| crystal | symmetry | case | theory | result | measured |
|---|---|---|---|---|---|
| monoclinic Cu7Ta2Nb3VO18 | C2/m | (113) surface | r²SCAN | γ_surf 0.69 J/m² | - |
| N2O | Pnma | - | rev-vdW-DF2 | magnetic moment 0.00 Bohr magnetons per atom | - |
| hexagonal K5Au3Hf4O12 | P-62m | - | r²SCAN | bulk modulus B 93 GPa | - |
| orthorhombic Cu6TiSi2S9 | Imm2 | - | r²SCAN | calculated band-gap energy 0.70 eV | - |
| Si3C3H4 | C2221 | - | DD-r2SCANH | calculated band-gap energy 4.87 eV | - |
| cubic Co3As | Fm-3m | - | r²SCAN | average volume per atom 11.5 Å³ per atom | - |
| portlandite (Ca(OH)2) | - | - | r²SCAN | average volume per atom 10.8 Å³ per atom | volume = 10.84 Å³/atom (83 K, diffraction) |
| monoclinic Na2Ca3H2(PO4)2 | P2_1/c | - | r²SCAN | calculated band-gap energy 4.86 eV | - |
| cubic Y3ScSb4 | Pm-3m | - | r2SCAN+rVV10 | density 5.80 g/cm3; formation energy ΔEcp relative to the most competing phases 28 meV/atom; cohesive energy of the solid 4.86 eV atom⁻¹; density of states at the Fermi energy 0.11 per eV per atom | - |
| rhombohedral AlSbO3 | R-3 | - | the RPA on parting layers (on PBEsol's orbitals, with r2SCAN+rVV10's spacing and relaxation) | RPA interlayer binding energy 8.7 meV/Å² | - |
| cubic Li2PtSn | F-43m | (111) surface, sites: 1 | RPA, on RPBE's structures | E_ads(H) from the RPA -0.35 eV | - |
| Ni-stabilized β''-alumina (Na2NiAl10O17) | - | - | r²SCAN | largest atomic magnetic moment 1.63 μ_B; saturation magnetization 0.00 T; min(E_non-FM) − EFM -4 meV per magnetic atom | - |
| cubic Cs3LaF6 | Ia-3 | - | r2SCAN+rVV10 | average volume per atom 26.8 Å³ per atom | - |
| tetragonal Pt8Ge | I4/mmm | (211) surface | r²SCAN | γ_surf 1.57 J/m² | - |
| monoclinic Ni9Au2O13 | P2/m | - | r²SCAN | formation energy per atom -0.93 eV atom⁻¹ | - |
| orthorhombic Cs3Cu2Cl5 | Pnma | - | r2SCAN+rVV10 | magnetic moment 0.00 Bohr magnetons per atom | - |
| cubic LaPd6ThS8 | Pm-3 | - | GGA-PBEsol | magnetic moment 0.00 Bohr magnetons per atom | - |
| tetragonal Ta3Sb | P4/nmm | (001) surface, slab: large | r²SCAN | H adsorption energy (r2SCAN) 0.52 eV | - |
| rhombohedral NaGaSnP2 | R3m | - | r2SCAN+rVV10 | magnetic moment 0.00 Bohr magnetons per atom | - |
| Zr2TiC3 | C2/m | - | r²SCAN | density 6.08 g/cm3; formation energy ΔEcp relative to the most competing phases 64 meV/atom; cohesive energy of the solid 7.41 eV atom⁻¹; density of states at the Fermi energy 0.13 per eV per atom | - |
| orthorhombic SrNdGaO4 | Aem2 | - | HSEsol | average volume per atom 12.7 Å³ per atom | - |
| hexagonal CdAs2O6 | P6_3/mcm | - | r2SCAN+rVV10 | average volume per atom 11.0 Å³ per atom | CdAs2O6 (P-31m): volume = 10.91 Å³/atom (293 K, diffraction) |
| cubic PbSO3F4 | P2_13 | - | r²SCAN | density 4.50 g/cm3; formation energy ΔEcp relative to the most competing phases 168 meV/atom; cohesive energy of the solid 3.58 eV atom⁻¹ | - |
| cubic ZrPt6Sn | Fm-3m | (111) surface, slab: large | the study of adsorption in BEEF-vdW (on RPBE's structures) | BEEF-vdW ensemble uncertainty in the O adsorption energy 0.19 eV | - |